Mg2PCl [R3m]; vdW-DF-cx; stiffness matrix element C33: 28.54 GPa; stiffness matrix element C44: 8.65 GPa; Poisson's ratio from the Hill-averaged bulk and shear moduli: 0.353
MoIrGe2 [P21]; rVV10; calculated energy band gap: 0.00 eV
TaWRu [P3m1]; PET-OMat-S (machine-learned potential) (remark: without LO-TO splitting); highest optical phonon frequency at Γ: 187 cm⁻¹
In2Al2As3P [Pm]; r2SCAN meta-GGA; G_H: 37.61 GPa; E_Hill: 95.50 GPa; Poisson's ratio from the Hill-averaged bulk and shear moduli: 0.270; empirically predicted hardness H_V: 5.679 GPa; isotropic aggregate V_P: 5.138 km s⁻¹
AgCd2FeTe4 [Cm], under biaxial strain of +1% in the (001) plane; DFT (PBE); V/N: 33.2 Å³/atom
WReSe4 [P-6m2]; DFT-LDA (remark: doubtful: it includes the strain energy of another functional's geometry); formation energy per atom: -0.32 eV atom⁻¹
ordered Ta0.4Nb0.6C [P-6m2]; optB86b-vdW; calculated energy band gap: 0.00 eV
Mn3Fe5 [Cmm2], under 12 GPa pressure; DFT (PBEsol); total magnetic moment per atom: 1.51 μ_B/atom
BiSbI [Cm]; r²SCAN+D3(BJ) (remark: doubtful: the gap is so narrow that the bands may be inverted); CBM effective mass: 0.27 m0
fluorite TiO2 [Fm-3m]; SevenNet-l3i5 (machine-learned potential); formation energy per atom: -2.76 eV atom⁻¹; vs expt.: TiO2 (phase not stated): formation enthalpy -944.7 kJ/mol, or -3.264 eV/atom (298 K)
wurtzite ZnSe; DFT-LDA; softest optical mode frequency at q = 0 (negative if unstable): 47.39 cm⁻¹
Ta5VC6 [Pmmm]; PET-MAD-S 1.6 (machine-learned potential); softest optical mode frequency at q = 0 (negative if unstable): 65.99 cm⁻¹
P, sheet; DFT (PBE); ionization potential (IP): 5.04 eV
ReSeO6 [P6/mmm], at 4.5 GPa; DFT-LDA (remark: doubtful); mean density of states in a window of roughly ±0.4 eV centred on E_F: 0.207 states/eV per atom
GdGa3O6 [Cm]; rSCAN; total magnetic moment per atom: 0.70 μ_B/atom
1T-TiSe2 [P-3m1], +2% biaxial strain in the (0001) plane; r2SCAN meta-GGA; mean density of states in a window of roughly ±0.2 eV centred on E_F: 0.212 states/eV per atom; average v_F: 3.453 10⁵ m/s
FeCoNi [P3m1]; DFT (PBEsol); mean density of states in a window of roughly ±0.2 eV centred on E_F: 1.017 states/eV per atom; average v_F: 2.617 10⁵ m/s; spin polarisation in the vicinity of the Fermi level: -68.79 %; largest on-site spin moment: 2.656 μB
zinc-blende GaAs, uniaxial strain ε = -4.5% along [111]; DFT (PBE); softest optical mode frequency at q = 0 (negative if unstable): 254.9 cm⁻¹
MoSnS4, sheet; DFT (PBEsol); calculated energy band gap: 0.00 eV
Cr4NbN5 [Immm], keeping the Ti4NbN5 lattice; r²SCAN+rVV10; total magnetic moment per atom: 1.08 μ_B/atom
AuLi5Cl6 [R3]; PET-OMat-S (machine-learned potential); V/N: 21.9 Å³/atom
Hf2VCN2 [Imm2], (010)-plane biaxial strain: -4.5%, cell clamped out of plane; r2SCAN meta-GGA (remark: not the ground state; doubtful); mean density of states in a window of roughly ±0.2 eV centred on E_F: 0.438 states/eV per atom; E_strain: 108.7 meV per atom; average of the two in-plane principal stresses (tension taken as positive): -40.36 GPa
ZnTe [P63mc], -1% uniaxial strain along [0001]; r²SCANh; calculated energy band gap: 2.56 eV; vs expt.: unstrained ZnTe (F-43m): band gap 2.26 eV
Co11GeSi4 [Pm-3m]; DFT (PBE); lattice parameter along the a axis: 5.601 Å